{"compound": "tetragonal La₂Pd₂PSbO₂", "space_group": "P4mm, No. 99", "system": "at the lattice parameters of La₂Pd₂PAsO₂", "method": "r2SCAN", "remark": "without LO-TO splitting", "top optical phonon [cm-1]": 397}
{"compound": "hexagonal W₃N", "space_group": "P6₃22, No. 182", "method": "PET-OMat-S (machine-learned potential)", "remark": "without LO-TO splitting", "top optical phonon [cm-1]": 557}
{"compound": "orthorhombic LaGeN₂F", "space_group": "Cmcm, No. 63", "system": "uniaxially strained by -0.8% along [100]", "method": "PBEsol+D3", "volume [Å³/atom]": 15.0}
{"compound": "orthorhombic La₄SeS₃F₄", "space_group": "Fmm2, No. 42", "method": "r2SCAN", "hole mass (harmonic mean over directions) [m_e]": 0.671, "highest zone-centre vibration of the computed cell [cm⁻¹]": 364.4, "energy of mixing from LaSF and LaSeF in the P-6m2 structure [meV/atom]": 4.764}
{"compound": "cubic IrCuAl₂", "space_group": "Fm3̄m, No. 225", "method": "HSE06", "density of states within about 0.2 eV of the Fermi level [states/eV per atom]": 0.294, "mean Fermi velocity [10⁵ m/s]": 10.03, "shear modulus (Hill average) [GPa]": 57.47, "Young's modulus (Hill average) [GPa]": 156.1, "elastic constant C11 [GPa]": 209.9, "elastic constant C12 [GPa]": 169.2}
{"compound": "orthorhombic InGaSb₂", "space_group": "Pmm2, No. 25", "method": "HSE12s+SOC", "density of states within about 0.2 eV of the Fermi level [states/eV per atom]": 0.342}
{"compound": "monoclinic ZnGeO₃", "space_group": "C2/c, No. 15", "method": "PBEsol", "mean electronic relative permittivity": 4.183, "long-wavelength refractive index (mean over directions)": 2.045}
{"compound": "tetragonal MgPbSeS", "space_group": "I4₁md, No. 109", "method": "TASK", "mean electron mass [m_e]": 0.23}
{"compound": "orthorhombic BeZn₃S₂Se₂", "space_group": "Amm2, No. 38", "method": "PBEsol", "bulk modulus [GPa]": 74}
{"compound": "orthorhombic Cd₂HgMgS₄", "space_group": "Pmm2, No. 25", "method": "HSE06", "energy of formation [eV/atom]": -0.85}
{"compound": "monoclinic SrGdO₄", "space_group": "Cm, No. 8", "method": "PBEsol", "spin polarisation near the Fermi level [%]": 99.07, "shear modulus (Hill average) [GPa]": 29.10, "Young's modulus (Hill average) [GPa]": 77.59, "largest spin moment on one atom [μB]": 6.770, "Poisson's ratio (Hill average)": 0.333, "longitudinal speed of sound in a polycrystal [km/s]": 4.472}
{"compound": "Sc2InAlN4", "space_group": "P3m1", "method": "PET-OMAD-S (machine-learned potential)", "elastic constant C44 [GPa]": 50.69, "Poisson's ratio (Hill average)": 0.355, "longitudinal speed of sound in a polycrystal [km/s]": 6.842, "transverse speed of sound in a polycrystal [km/s]": 3.240, "elastic Debye temperature [K]": 455.8}
{"compound": "tetragonal LaZr₃", "space_group": "P4/mmm, No. 123", "method": "vdW-DF-cx", "calculated band gap [eV]": 0.00}
{"compound": "cubic SrSnH₆", "space_group": "Fm3̄m, No. 225", "method": "SevenNet-0 (machine-learned potential)", "shear modulus (Hill average) [GPa]": 12.30, "Young's modulus (Hill average) [GPa]": 31.27, "elastic constant C11 [GPa]": 50.13, "elastic constant C12 [GPa]": 9.12, "elastic constant C44 [GPa]": 8.62, "Poisson's ratio (Hill average)": 0.271}
{"compound": "rhombohedral Mg₆ZnO₇", "space_group": "R3̄m, No. 166", "system": "pressurized to 2 GPa", "method": "r2SCAN", "change in volume [%]": -1.121}
{"compound": "rhombohedral SrHgC₂O₆", "space_group": "R3̄, No. 148", "method": "vdW-DF", "remark": "doubtful: it includes the strain energy of another functional's geometry", "energy of formation [eV/atom]": -1.74}
{"compound": "trigonal HgZn₃SSe₃", "space_group": "P3m1, No. 156", "method": "r2SCAN", "hole mass (harmonic mean over directions) [m_e]": 0.295}
{"compound": "monoclinic HfMoGe₄", "space_group": "C2/m, No. 12", "system": "at the lattice parameters of NbMoGe₄", "method": "HSE03", "calculated band gap [eV]": 0.00}
{"compound": "tetragonal CaRu₂BGe₂", "space_group": "P4/mmm, No. 123", "method": "PBEsol", "elastic constant C33 [GPa]": 246.9, "elastic constant C44 [GPa]": 53.03, "Drude plasma energy (mean over directions) [eV]": 3.767, "Drude plasma energy (in the basal plane) [eV]": 3.644, "Drude plasma energy (along c) [eV]": 4.002, "resistivity times mean free path, ρλ (mean over directions) [10⁻¹⁶ Ω m²]": 17.52}
{"compound": "orthorhombic HgMg₂ZnSeTe₃", "space_group": "Amm2, No. 38", "method": "PBEsol", "volume [Å³/atom]": 30.4}
{"compound": "tetragonal PtMn", "space_group": "P4/mmm, No. 123", "experimental value": "volume = 14.66 Å³/atom (diffraction)", "method": "HSE06", "volume [Å³/atom]": 15.3}
{"compound": "In2Al2S2TeSe", "space_group": "Pm", "method": "TASK", "mean electron mass [m_e]": 0.46}
{"compound": "monoclinic Sb₂BiPTe₂Se₄", "space_group": "Cm, No. 8", "method": "LDA", "bulk modulus [GPa]": 33}
{"compound": "Sn2PbSi", "space_group": "P3m1", "method": "PET-MAD-S 1.6 (machine-learned potential)", "lowest optical phonon at the zone centre (negative if imaginary) [cm⁻¹]": 24.12}